Simulation summary

Within HSE06, AsN₃Th₃ (space group R-3, No. 148) is found to have a computed band gap of 1.02 eV. tetragonal S₂Si (space group I-42d, No. 122) was studied in HSE06, where its computed band gap equals 4.03 eV. Within r2SCANh, GeHf₇O₃₂Sn₈ (space group Fmmm, No. 69) is found to have a computed band gap of 3.95 eV. Pb2TeO5 (space group C2/c) was studied in HSE06, where its computed band gap equals 3.40 eV. Within HSE06, US2O9 (space group P-1) is found to have a computed band gap of 4.74 eV. Bi₂In₄S₉ (space group P2₁/m, No. 11) was studied in G0W0 with spin-orbit coupling, where its computed band gap equals 2.29 eV. LiNi₄Sb₁₂ (space group Im-3, No. 204) was studied in r2SCAN+rVV10, where its computed band gap equals 0.00 eV. Within DD-RSH-CAM with spin-orbit coupling, Ga₁₁La₆O₂₈Ta (space group C2, No. 5) is found to have a computed band gap of 6.72 eV. Sc2CuSi (space group P21/m) was studied in r2SCAN, where its computed band gap equals 0.00 eV. Cs₂O₄Ru (space group Pnma, No. 62) was studied in HSE06, where its computed band gap equals 2.69 eV. Ca2Si2As3P (space group C2) was studied in HSE06, where its computed band gap equals 1.70 eV. O₃SnZr (space group R-3, No. 148) was studied in HSE06, where its computed band gap equals 3.16 eV. Within r2SCAN+rVV10, Cr₁₅O₈₈PoTa₁₆ (space group R3m, No. 160) is found to have a computed band gap of 1.63 eV. Within HSE06, C₂I₉La₅ (space group P-1, No. 2) is found to have a computed band gap of 1.99 eV. Ca3N2 (space group P-3m1) was studied in r2SCAN, where its computed band gap equals 2.23 eV. When Ca3N2 (α, anti-bixbyite, Ia-3) is measured, the band gap is 1.55 eV. BaLi₂SnTe₄ (space group I-42m, No. 121) was studied in HSE06+D3, where its computed band gap equals 1.15 eV. Within HSE06, B₆Ba₂CdO₁₂ (space group R-3, No. 148) is found to have a computed band gap of 6.26 eV. When it is measured, the band gap is 4.59 eV (powder, UV-vis-NIR diffuse reflectance). Within r2SCAN, Hf₂InNb (space group P4/mmm, No. 123) is found to have a computed band gap of 0.00 eV. LaAgTiO4 (space group P4/nmm) was studied in DD-RSH-CAM with spin-orbit coupling, where its computed band gap equals 3.94 eV. Within HSE06, NO₂RaTa (space group P4/mmm, No. 123) is found to have a computed band gap of 1.36 eV. Within HSE06, LaMg₂P₃Zn (space group P6₃/mmc, No. 194) is found to have a computed band gap of 1.13 eV. Within HSE06, AgBiCl₆K₂ (space group Fm-3m, No. 225) is found to have a computed band gap of 2.71 eV. Within HSE06, Zn2Al2S5 (space group P21) is found to have a computed band gap of 4.23 eV. ordered Mg₀.₅Hg₀.₅Te (space group I-42d, No. 122) was studied in r2SCAN+rVV10, where its computed band gap equals 1.26 eV.